First-principles data

r2SCAN gives Li₃Ta₂NbCo₃Al₃ (Imm2) an average volume per atom of 12.9 Å3/atom.
PBEsol gives Ti2Cu3Al (Cmmm) an average volume per atom of 13.6 Å3/atom.
PBEsol gives MnRh₆Cd₅ (Cmmm) an average volume per atom of 15.6 Å3/atom.
MACE-MPA-0 (machine-learned potential) gives WCoRh₇ (Fmm2) an average volume per atom of 14.1 Å3/atom.
PET-OMat-S (machine-learned potential) predicts that TiWRu₃Ni₃ (P4̄m2) has an average volume per atom of 13.1 Å3/atom.
In the lab, In (I4/mmm) shows a volume of 26.14 Å³/atom (diffraction). PBEsol predicts that hcp In has an average volume per atom of 25.7 Å3/atom.
PBEsol predicts that Sc₄TaS₂ (Cmcm) has an average volume per atom of 19.5 Å3/atom.
PET-MAD-S 1.6 (machine-learned potential) predicts that Al₂B₆P₂Sb₅As (Cm) has an average volume per atom of 18.2 Å3/atom.
r2SCAN gives Pd3Ni2 (C2/c) an average volume per atom of 13.5 Å3/atom.
r2SCAN predicts that Fe₈GaSn₅Ge₂ (I4/mmm) has an average volume per atom of 13.6 Å3/atom.
PET-OMat-S (machine-learned potential) predicts that LaCo₂AsN (Cmcm) has an average volume per atom of 14.6 Å3/atom.
PET-OMat-S (machine-learned potential) gives TaNb₃Cr₃ (P6mm) an average volume per atom of 15.6 Å3/atom.
r2SCAN+D3(BJ) gives Be₆SeS₅ (P31m) an average volume per atom of 16.1 Å3/atom.
BLYP gives Cu₂SiTe₃ (Cm) an average volume per atom of 29.5 Å3/atom.
HSE06 gives HfTeH₂ (R3m) an average volume per atom of 13.7 Å3/atom.
PBEsol gives MgZn₃Ga₂P₂N₈ (P1) an average volume per atom of 10.7 Å3/atom.
HSE06 predicts that YRuPbSi (P2₁/m) has an average volume per atom of 20.7 Å3/atom.
PET-MAD-S 1.6+D3(BJ) (machine-learned potential) predicts that InAl₄P₂Sb₃ (Cm) has an average volume per atom of 25.9 Å3/atom.
HSE06 gives K₂MnH₆ (Fm3̄m) an average volume per atom of 15.3 Å3/atom.
r2SCAN predicts that InAuCuBi (P3m1) has an average volume per atom of 21.9 Å3/atom.
PET-OMAD-S (machine-learned potential) gives Ag13In2 (P-1) an average volume per atom of 17.2 Å3/atom.
HSE06 gives BaP₃ (C2/m) an average volume per atom of 24.7 Å3/atom.
PET-OMat-S+D3(BJ) (machine-learned potential) predicts that Zn₃Tl₂Se₆ (R3) has an average volume per atom of 25.8 Å3/atom.
r2SCAN+rVV10 predicts that BeZn3S4 (I-42m) has an average volume per atom of 18.0 Å3/atom.
When AlN (P63mc) is measured, the volume is 10.43 Å³/atom (diffraction). vdW-DF-cx predicts that AlN (P4₂/mnm) has an average volume per atom of 11.0 Å3/atom.
PBEsol gives Mg2LaPt (Cmcm) an average volume per atom of 22.8 Å3/atom.
SevenNet-0 (machine-learned potential) gives MgZnO₂ (P3m1) an average volume per atom of 12.3 Å3/atom.
r2SCAN gives LuY2Co9 (R-3m) an average volume per atom of 14.5 Å3/atom.
r2SCAN+rVV10 gives Sr3AlO (Pm-3m) an average volume per atom of 27.3 Å3/atom.
MACE-MPA-0+D3(BJ) (machine-learned potential) gives Mg₂Cd₂Se₃Te (R3m) an average volume per atom of 29.0 Å3/atom.
PET-OMat-S (machine-learned potential) predicts that Zr₂Ti₂CN₃ (R3m) has an average volume per atom of 11.1 Å3/atom.
r2SCAN gives YHf₄Ru₅ (P4/mmm) an average volume per atom of 17.4 Å3/atom.